{"compound": "ordered Ta₀.₅Nb₀.₅Al₂", "space_group": "F4̄3m", "method": "DFT (PBEsol)", "density of electronic states g(E) within roughly 0.2 eV on either side of the Fermi level [states/eV per atom]": 0.655, "isotropic shear modulus μ (Hill approximation) [GPa]": 92.96, "VRH Young's modulus [GPa]": 231.6, "c11 [GPa]": 294.3, "c12 [GPa]": 80.73, "c44 [GPa]": 84.74}
{"compound": "AgGeP", "space_group": "R3m", "system": "constrained to the AuGeP lattice", "method": "DFT (PBEsol)", "lowest Γ-point phonon frequency excluding acoustic modes (imaginary reported as negative) [cm^-1]": 59.23}
{"compound": "Nb₂Pt", "space_group": "I4/mcm", "system": "(001) in-plane biaxial strain of +0.8%", "method": "PET-MAD-S 1.6 (machine-learned potential)", "strain energy [meV per atom]": 2.686, "average in-plane stress (tensile positive) [GPa]": 3.161}
{"compound": "Cu₂AlBS₄", "space_group": "I4̄", "system": "(001) in-plane biaxial strain of +0.8%", "method": "DFT (PBEsol)", "lowest Γ-point phonon frequency excluding acoustic modes (imaginary reported as negative) [cm^-1]": 88.07}
{"compound": "MnAl", "space_group": "P4/mmm", "system": "at 15 GPa", "method": "BEEF-vdW", "volume [A^3/atom]": 11.8}
{"compound": "ordered BaMg₀.₅Cd₁.₅Ge₂", "space_group": "C222", "method": "DFT (r2SCAN)", "density of electronic states g(E) within roughly 0.4 eV on either side of the Fermi level [states/eV per atom]": 0.280, "isotropic shear modulus μ (Hill approximation) [GPa]": 31.45, "VRH Young's modulus [GPa]": 78.34, "maximum zone-centre vibrational frequency of the computational cell [cm^-1]": 240.0, "formation energy referenced to the I4/mmm phases of BaMg₂Ge₂ and BaCd₂Ge₂ [meV per atom]": -5.062, "Voigt-Reuss-Hill Poisson ratio ν_VRH": 0.245}
{"compound": "cadmium selenide", "space_group": "R3m", "system": "constrained to the CdS lattice", "method": "hybrid DFT (HSE06)", "computed band gap Eg [eV]": 1.87, "expt.": "unstrained CdSe (hexagonal, P63mc): band gap = 1.8 eV"}
{"compound": "W₂RhCo", "space_group": "I4/mmm", "method": "PBEsol+DMFT", "max. long-lived d moment (PM state) [μB]": 0.135, "largest instantaneous d-shell magnetic moment [μB]": 1.467, "quasiparticle mass renormalisation": 1.162}
{"compound": "SnTaGe₂", "space_group": "Pmc2₁", "method": "PET-OMat-S (machine-learned potential)", "remark": "doubtful: it relaxed to a cell whose proportions differ from the given one's by over 8%", "heat of formation [eV per atom]": 0.30}
{"compound": "bcc potassium metal", "system": "(001) in-plane biaxial strain of -1%", "method": "DFT (r2SCAN)", "volume [A^3/atom]": 76.0, "expt.": "unstrained K (Im-3m): volume = 75.62 Å³/atom (diffraction)"}
{"compound": "Sc₃Se₂S", "space_group": "Immm", "method": "hybrid DFT (HSE06)", "computed band gap Eg [eV]": 0.00}
{"compound": "ordered NbS₀.₇₅Se₁.₂₅", "space_group": "P3m1", "system": "ε_[11̄00] = -1.2%, uniaxial", "method": "HISS", "density of electronic states g(E) within roughly 0.4 eV on either side of the Fermi level [states/eV per atom]": 0.597}